rhombohedral As4GaIn6P3 (R3m) / r2SCAN meta-GGA / calculated smallest valence-to-conduction band gap at the same k-point: 0.328 eV
cubic C4TiV3 (Pm-3m) / PET-OMAD-S (machine-learned potential) / average volume per atom: 9.0 Å^3/atom
monoclinic Mo2Se6W (Cm), at 1 GPa / rVV10 (remark: without LO-TO splitting) / top zone-centre optical mode: 323 cm^-1
monoclinic Hg4S2SeTe (Cm) / HSE06 hybrid DFT / average volume per atom: 29.1 Å^3/atom
Sn2Nb2O7 (C2/m) / HSE06 hybrid DFT / calculated band gap: 2.81 eV; vs measured: Sn2Nb2O7 (pyrochlore, cubic, Fd-3m): band gap 2.22 eV (powder, UV-vis diffuse reflectance)
tetragonal Ba2OP2Sr2 (I4/mmm), +1% biaxial strain in the (001) plane / DFT (PBEsol) / strain energy per atom: 2.009 meV per atom / average in-plane normal stress (+ tensile, − compressive): 1.146 GPa
orthorhombic Co6Sc3TiZr2 (Cmmm), -2.4% biaxial strain in the (001) plane / PBEsol+DMFT / largest persistent d-electron local moment in the paramagnet: 0.351 μB / largest equal-time local magnetic moment of any d shell: 1.608 μB / quasiparticle mass enhancement 1/Z: 1.574
BaRuPb2O6 (R-3), on the lattice of CaRuPb2O6 / r2SCAN meta-GGA / softest optical mode frequency at q = 0 (negative if unstable): 63.94 cm^-1
rhombohedral GaMgNiSr (R3m) / DFT (PBEsol) / electron-phonon resistivity at 300 K: 20.6 micro-ohm cm
tetragonal Nb2Si2V (P4/mbm) / DFT (PBEsol) / enthalpy of formation: -0.67 eV/atom
L12 titanium trialuminide / DFT (PBEsol) / elastic stiffness coefficient c44: 83.36 GPa / isotropic Poisson ratio (VRH): 0.227 / v_L (polycrystal): 7.808 km/s / S-wave velocity of the polycrystalline material: 4.638 km/s / Debye characteristic temperature from elastic data: 614.7 K; vs measured: TiAl3 (I4/mmm): Poisson's ratio 0.16 (single crystal), Debye temperature 681 K (single crystal, 295 K, from elastic constants, ultrasonic velocities)
LuAl3O6 (R3) / DFT (PBEsol) / static dielectric constant ε_0: 13.0
IrSnTe (P21/c), on the lattice of IrSnSe / HSE12 / calculated smallest valence-to-conduction band gap at the same k-point: 1.317 eV
monoclinic CSn7 (Pm) / DFT-LDA / average volume per atom: 27.7 Å^3/atom
tetragonal BiTi2V (P4/mmm) / OFR2 / electronic DOS in a window of about ±0.4 eV centered on the Fermi energy: 0.915 states/eV per atom
orthorhombic Se2TeZn3 (Imm2) / MN15-L / average electron effective mass: 0.13 m_e
Pb5HgTe6 (C2/m) / DFT (PBEsol) / calculated band gap: 0.00 eV
cubic Al7Nb (Fm-3m) / PET-OMat-S (machine-learned potential) / v_L (polycrystal): 5.958 km/s / S-wave velocity of the polycrystalline material: 2.836 km/s / Debye characteristic temperature from elastic data: 374.0 K
NaInGeO4 (I-4) / r2SCAN meta-GGA / calculated smallest valence-to-conduction band gap at the same k-point: 3.168 eV
monoclinic AlLaO8Ta2 (P2/m) / r2SCAN meta-GGA / enthalpy of formation: -3.16 eV/atom
gamma-magnesium orthogermanate, -2% biaxial strain in the (001) plane / DFT-LDA / strain energy per atom: 8.246 meV per atom / average in-plane normal stress (+ tensile, − compressive): -6.870 GPa
NbCrN (P4/nmm), +2% uniaxial strain along [001] / optB88-vdW / calculated band gap: 0.00 eV
monoclinic S4Se2Sn2Zr (Cm), +1.5% biaxial strain in the (010) plane, other dimensions held / r²SCAN50 / calculated smallest valence-to-conduction band gap at the same k-point: 4.066 eV
monoclinic C3IN (P2_1/m), at 1.5 GPa / r²SCAN+D3(BJ) / softest optical mode frequency at q = 0 (negative if unstable): 44.84 cm^-1